Calculated properties

| formula | space group | system | functional | remark | result | experiment |
|---|---|---|---|---|---|---|
| Zn3Se2Te | No. 119 | Bi_Se defect, on 1 of 10 sublattice sites | PBEsol | - | computed max. energy gap near E_F 0.598 eV; computed occupied-unoccupied gap 0.000 eV | - |
| H6CdI2C2N2O2 | No. 2 | neutral Ar_i defect, 30-atom host supercell | r²SCAN+D3(BJ) | - | computed max. energy gap near E_F 3.645 eV; computed occupied-unoccupied gap 3.645 eV | - |
| chalcopyrite Ga0.5Al0.5As | - | neutral Ga_Al defect, 40-atom host supercell | r2SCAN | - | computed max. energy gap near E_F 1.698 eV; computed occupied-unoccupied gap 1.698 eV | - |
| MgVO3 | Cmcm | Mo substituting for Mg, 16.7% Mo | DD-r²SCANH | doubtful | computed max. energy gap near E_F 2.045 eV | - |
| K2HgSnSe4 | No. 121 | In_Hg defect, on 1 of 4 sublattice sites | r²SCAN+D3(BJ) | - | computed max. energy gap near E_F 1.576 eV | undoped K2HgSnSe4 (tetragonal): band gap = 2.01 eV |
| platinum(II) sulfide (PtS) | No. 84 | Cr_Pt defect (site 3 of 3), on 1 of 16 sublattice sites | HSE06 | - | computed max. energy gap near E_F 1.368 eV; computed occupied-unoccupied gap 1.368 eV; M_tot per cell 4 μB; largest on-site spin moment 3.562 μB | undoped PtS (P42/mmc): optical gap = 1.4 eV (at an unstated temperature, by diffuse reflectance) |
| Bi3Sb3S4Te5 | P1 | - | LDA | - | computed max. energy gap near E_F 0.399 eV; computed occupied-unoccupied gap 0.399 eV | - |
| PtSi3As2 | P1 | Au substituting for Pt (site 2 of 2), 1 in 6 | HSE06 | - | computed max. energy gap near E_F 0.503 eV; computed occupied-unoccupied gap 0.000 eV | - |
| CsMnF4 | P4/n | Cd substituting for Mn, 1 in 4 | HISS | - | computed max. energy gap near E_F 4.514 eV; computed occupied-unoccupied gap 4.514 eV; M_tot per cell 11 μB; largest on-site spin moment 3.438 μB | - |
| WAlO4 | C2/m | - | TASK | - | computed max. energy gap near E_F 1.696 eV; computed occupied-unoccupied gap 1.696 eV | - |
| ordered SnS1.5Se0.5 | No. 156 | - | PBE0 | - | computed max. energy gap near E_F 2.166 eV; computed occupied-unoccupied gap 2.166 eV | - |
| spinel CdRh2O4 | - | neutral Rh_Cd defect, 28-atom host supercell | GW (G₀W₀@r²SCAN) | - | computed max. energy gap near E_F 1.239 eV; computed occupied-unoccupied gap 1.239 eV | - |